KScTe2 (R-3m) by DFT (LDA) → electron effective mass m* 0.53 m_e
antifluorite Na2Se, external pressure of 2 GPa by mBJ → electron effective mass m* 0.37 m_e
rutile SnO2 (P42/mnm), -2.4% biaxial strain in the (001) plane, other dimensions held by DFT (LDA) → electron effective mass m* 0.20 m_e; vs experiment: unstrained SnO2 (P42/mnm): electron mass 0.3 m_e (density-of-states)
chalcopyrite-type LiPN2, +1% strain applied along the [100] axis by AM05 → electron effective mass m* 0.46 m_e
CdTe, external pressure of 4.5 GPa by LAK → electron effective mass m* 0.11 m_e; vs experiment: CdTe (zincblende, F-43m) at ambient pressure: electron mass 0.11 m_e (300 K)
InAlP2 (P3m1) by DFT (r2SCAN) → electron effective mass m* 0.40 m_e
cubic Rb2S, +1.6% (001) biaxial strain, out-of-plane dimension fixed by DFT (PBE) → electron effective mass m* 0.34 m_e
rock-salt AgCl (Fm-3m), external pressure of 2 GPa by PBE+D3(BJ) → electron effective mass m* 0.26 m_e; vs experiment: AgCl (Fm-3m) at ambient pressure: electron mass 0.43 m_e
alpha-AlF3 (R-3c) by DFT (PBEsol) → electron effective mass m* 0.54 m_e
PtS (P42/mmc) by DFT (PBEsol) → electron effective mass m* 1.11 m_e
CdZnS2 (P-4m2) by DFT (LDA) → electron effective mass m* 0.14 m_e
zinc-blende GaP (F-43m), +1.6% biaxial strain in the (001) plane, other dimensions held by DFT (r2SCAN) → electron effective mass m* 0.33 m_e; vs experiment: unstrained GaP (F-43m): electron mass 0.34 m_e (minimum on [100] axis, liquid-helium temperature)
c-BN, +2% (001) biaxial strain, out-of-plane dimension fixed by GLLB-SC → electron effective mass m* 0.40 m_e
cubic Li3Sb, -1.6% strain applied along the [110] axis by GLLB-SC (remark: doubtful: the result may have an error that comes from the set-up or the analysis) → electron effective mass m* 0.36 m_e
NaNCO (R3m) by mBJ → electron effective mass m* 0.71 m_e
Al2NP (Pmc21) by DFT (PBEsol) → electron effective mass m* 0.24 m_e
TiSiC2 (P3m1), +1.5% uniaxial strain along [11-20] by DFT (LDA) (remark: doubtful: the k-points may have missed a band edge, or a crossing of bands) → electron effective mass m* 0.29 m_e
AlAs, -3.6% strain applied along the [110] axis by DFT (PBEsol) → electron effective mass m* 0.31 m_e; vs experiment: unstrained AlAs (zinc blende, F-43m): electron mass 0.71 m_e (density-of-states)
Li2ZrN2 (P-3m1), (0001) in-plane biaxial strain of +1.6% by DFT (LDA) → electron effective mass m* 0.78 m_e
InAl2P3 (I-4m2), using the InAl2As3 cell parameters by DFT (PBEsol) → electron effective mass m* 0.11 m_e
ZnTe (F-43m) by LAK → electron effective mass m* 0.11 m_e; vs experiment: electron mass 0.13 m_e
AlH3 (R-3c) by GLLB-SC → electron effective mass m* 0.40 m_e
LiAg3Cl4 (Pm-3m) by r2SCAN+D3(BJ) → electron effective mass m* 0.30 m_e
B3 AlP by TPSS → electron effective mass m* 0.32 m_e